DFT results

HSE predicts that MgZn2WO6 (space group R3) has a computed widest gap near the Fermi level of 4.184 eV and a computed gap between filled and empty levels of 4.184 eV.

MS1 gives the point defect Va$_\text{O}^{×}$ (site 4 of 6) in monoclinic ordered Mg$_{1.5}$Cd$_{0.5}$SnO$_3$ (space group #6) (24-site supercell) a computed widest gap near the Fermi level of 0.956 eV and a computed gap between filled and empty levels of 0.326 eV.

HSE gives monoclinic Cu$_2$NaH$_2$Se$_2$O$_{10}$ (space group #12) (remark: doubtful) a computed widest gap near the Fermi level of 1.676 eV.

MS2 predicts that the point defect As$_\text{S}$ (next to 3 Ag, 2 Ba and 1 Bi) in monoclinic BiAg$_5$Ba$_2$S$_6$ (space group #12) (16.7% As doping) has a computed widest gap near the Fermi level of 0.764 eV and a computed gap between filled and empty levels of 0.000 eV.

r²SCAN gives the point defect P$_\text{S}$ (site 3 of 4) in monoclinic ordered Hg$_{0.25}$Zn$_{0.75}$S (space group #6) (1-in-16 replacement) a computed widest gap near the Fermi level of 1.570 eV and a computed gap between filled and empty levels of 0.000 eV.

r²SCAN gives Ca4Mg3H14 (space group P31m) a computed widest gap near the Fermi level of 3.614 eV and a computed gap between filled and empty levels of 3.614 eV.

r²SCAN gives the point defect Mg$_\text{i}^{×}$ in rhombohedral Zn$_4$Cd$_2$MgTe$_7$ (space group #160) (42-site supercell) a computed widest gap near the Fermi level of 0.728 eV and a computed gap between filled and empty levels of 0.612 eV.

HSE gives the point defect P$_\text{Se}$ (site 3 of 4) in monoclinic HgCd$_2$Se$_2$Te (space group #8) (1-in-12 replacement) a computed widest gap near the Fermi level of 0.768 eV and a computed gap between filled and empty levels of 0.000 eV.

r²SCAN gives the point defect P$_\text{O}$ (2-fold site) in alpha-vanadium pentoxide (space group #59) (5% P doping) a computed widest gap near the Fermi level of 0.603 eV and a computed gap between filled and empty levels of 0.000 eV. As measured, undoped V2O5 (Pmmn) has a band gap of 2.3 eV.

LC-ωPBE gives the point defect Rb$_\text{i}^{×}$ in hexagonal rubidium hexafluorogermanate (space group #186) (36-site supercell) a computed widest gap near the Fermi level of 6.872 eV, a computed gap between filled and empty levels of 4.085 eV and a largest spin moment on one atom of 0.297 μB.

HSEsol gives monoclinic ordered W$_{0.25}$Mo$_{0.75}$Se$_{1.75}$Te$_{0.25}$ (space group #6) a computed widest gap near the Fermi level of 1.246 eV and a computed gap between filled and empty levels of 1.246 eV.

HSE gives cubic barium lutetium tantalate (space group #225) a computed widest gap near the Fermi level of 5.068 eV and a computed gap between filled and empty levels of 5.068 eV.

HISS gives the point defect Te$_\text{Se}$ in monoclinic Mg$_6$S$_5$Se (space group #12) (1-in-6 replacement) a computed widest gap near the Fermi level of 3.865 eV and a computed gap between filled and empty levels of 3.865 eV.

N12 predicts that the point defect Nb$_\text{Zn}$ in cubic zinc peroxide (1-in-8 replacement) has a computed widest gap near the Fermi level of 1.287 eV and a computed gap between filled and empty levels of 0.210 eV. As measured, ZnO2 (Pa-3) has a band gap of 4.5 eV (nanostructure, optical measurement).

HISS+SOC gives the point defect Zn$_\text{Mg}$ (site 1 of 3) in monoclinic Cd$_3$Mg$_3$S$_4$Te$_2$ (space group #8) (1-in-9 replacement) a computed widest gap near the Fermi level of 1.825 eV and a computed gap between filled and empty levels of 1.825 eV.

GGA-PBEsol gives the point defect Va$_\text{Al}^{×}$ (next to 4 Al and 4 Ti) in cubic Al$_2$RuTi (space group #216) (32-site supercell) a computed widest gap near the Fermi level of 0.538 eV and a computed gap between filled and empty levels of 0.000 eV.

OFR2 gives monoclinic ordered Cd$_{0.4}$Zn$_{0.6}$Se (space group #8) a computed widest gap near the Fermi level of 0.980 eV and a computed gap between filled and empty levels of 0.980 eV.

GGA-PBEsol predicts that the point defect Ca$_\text{Pb}^{×}$ (site 2 of 2) in orthorhombic Pb$_4$CaS$_5$ (space group #71) (30-site supercell) has a computed widest gap near the Fermi level of 1.019 eV and a computed gap between filled and empty levels of 1.019 eV.

DSH gives a neutral Zn-on-Mg antisite (site 3 of 3) in Mg5ZnO6 (space group P4/mmm) (48-atom cell) a computed widest gap near the Fermi level of 6.613 eV and a computed gap between filled and empty levels of 6.613 eV.

HSE predicts that a neutral Mn vacancy (site 1 of 2) in Rb2Mn3Se4 (space group Ibam) (36-atom cell) (remark: not the ground state) has a computed widest gap near the Fermi level of 2.051 eV, a computed gap between filled and empty levels of 0.090 eV, a net spin moment of the cell of 53 μB and a largest spin moment on one atom of 4.549 μB.

HISS gives the point defect In$_\text{Pb}$ in monoclinic PbCs$_2$Te$_2$ (space group #15) (1-in-6 replacement) a computed widest gap near the Fermi level of 0.881 eV, a computed gap between filled and empty levels of 0.644 eV, a net spin moment of the cell of 1 μB and a largest spin moment on one atom of 0.217 μB.

r2SCAN+D4 predicts that the point defect Cl$_\text{S}$ (2-fold site) in orthorhombic SbAsS$_3$ (space group #62) (1-in-24 replacement) has a computed widest gap near the Fermi level of 1.041 eV and a computed gap between filled and empty levels of 0.000 eV. Experiment gives SbAsS3 (amorphous) an optical gap of 1.93 eV (film, 298 K, indirect allowed Tauc fit, as-prepared, optical transmission).

TM gives the point defect Ca$_\text{Sr}$ in triclinic SrP$_4$ (space group #2) (1-in-6 replacement) a computed widest gap near the Fermi level of 0.319 eV and a computed gap between filled and empty levels of 0.319 eV.

GGA-PBEsol gives the point defect Rb$_\text{Cs}^{×}$ in cubic HgRbCsTe (space group #216) (32-site supercell) a computed widest gap near the Fermi level of 1.863 eV and a computed gap between filled and empty levels of 1.863 eV.

GGA-PBEsol predicts that the point defect Va$_\text{Pb}^{×}$ in trigonal CdPb$_2$S$_3$ (space group #164) (24-site supercell) has a computed widest gap near the Fermi level of 0.909 eV.

vdW-DF-cx predicts that the point defect In$_\text{Sb}$ (5-fold site) in stibnite antimony trisulfide (space group #62) (1-in-16 replacement) has a computed widest gap near the Fermi level of 1.118 eV and a computed gap between filled and empty levels of 1.118 eV. Experimentally, undoped Sb2S3 (stibnite, Pnma) has a band gap of 1.72 eV.

r2SCAN+D3(BJ) predicts that the point defect Li$_\text{i}^{×}$ in trigonal IrNaRbF$_6$ (space group #149) (27-site supercell) has a computed widest gap near the Fermi level of 2.743 eV and a computed gap between filled and empty levels of 0.000 eV.

HSE predicts that cubic AlFeRuTa (space group #216) has a computed widest gap near the Fermi level of 1.206 eV and a computed gap between filled and empty levels of 1.206 eV.

HSE predicts that the point defect Bi$_\text{Zn}$ in tetragonal Al$_2$ZnGeN$_4$ (space group #121) (1-in-5 replacement) has a computed widest gap near the Fermi level of 2.109 eV and a computed gap between filled and empty levels of 0.000 eV.

HSE gives the point defect Re$_\text{Si}$ (site 2 of 3) in open-framework silicon (Si24) (space group #63) (1-in-36 replacement) a computed widest gap near the Fermi level of 0.585 eV, a computed gap between filled and empty levels of 0.585 eV, a net spin moment of the cell of 1 μB and a largest spin moment on one atom of 0.686 μB. As measured, undoped Si (Si24, Cmcm) has a band gap of 1.35 eV (quasi-direct).

HSE predicts that the point defect Se$_\text{Pb}$ in galena (lead sulfide) (1-in-16 replacement) (remark: doubtful: a hybrid seldom loses a moment, so this one has probably kept a false state from its start) has a computed widest gap near the Fermi level of 0.459 eV, a computed gap between filled and empty levels of 0.000 eV, a net spin moment of the cell of 0.000 μB and a largest spin moment on one atom of 0.000 μB. Experiment gives undoped PbS (NaCl type, Fm-3m) a band gap of 0.42 eV.

HSE gives the point defect Sc$_\text{Zr}$ (site 1 of 2) in a sheet of SnZr$_4$Se$_{10}$ (25% Sc doping) a computed widest gap near the Fermi level of 0.978 eV and a computed gap between filled and empty levels of 0.000 eV.